Computed values

Compound & Symmetry & Case & Theory & V/N [Å³ per atom] & experiment \\
\hline
alpha-Nb2C & Pnma, No. 62 & ε_[010] = +0.8%, uniaxial & MACE-MPA-0 (machine-learned potential) & 14 & - \\
Ge & Ia-3 & - & GFN1-xTB (tight binding) & 23 & Ge (Fd-3m): volume 22.63 Å³/atom (298 K, diffraction) \\
Ba2LuNbO6 & Fm-3m, No. 225 & - & PW91 & 15 & - \\
Li2GaAlO4 & C2/m & +1.5% biaxial strain in the (010) plane & PBEsol & 9 & - \\
TaNb5N6 & C2/m, No. 12 & +1% equibiaxial strain in (001) & PBEsol & 11 & - \\
MgHg5O6 & Cm & - & MACE-MPA-0 (machine-learned potential) & 17 & - \\
Fe3Co5 & Pmm2, No. 25 & ε_[001] = +1.5%, uniaxial & PBE & 11 & - \\
Hf4C3N & R-3m, No. 166 & -1.2% equibiaxial strain in (11-20) & PET-OMat-S (machine-learned potential) & 12 & - \\
Ti3WSi8 & Amm2, No. 38 & ε_[100] = +1%, uniaxial & PET-OMAD-S (machine-learned potential) & 14 & - \\
LiMgGa2Ge2 & P3m1, No. 156 & - & MACE-MPA-0 (machine-learned potential) & 19 & - \\
Bi2WO6 & Aea2, No. 41 & ε_[001] = +0.8%, uniaxial & PBEsol & 14 & unstrained Bi2WO6 (Pca21): volume 13.55 Å³/atom (diffraction) \\
Mg6O4SeS & P-3m1, No. 164 & - & PBEsol & 12 & - \\
Pb2C & Imm2 & at 4 GPa & PBEsol & 23 & - \\
ordered Sn0.375Ge0.375Si0.25 & P3m1, No. 156 & - & PBE & 27 & - \\
InGa2B2N5 & I-4m2 & - & PBE+D3(BJ) & 10 & - \\
PbSn & Pm-3m, No. 221 & - & WC & 28 & - \\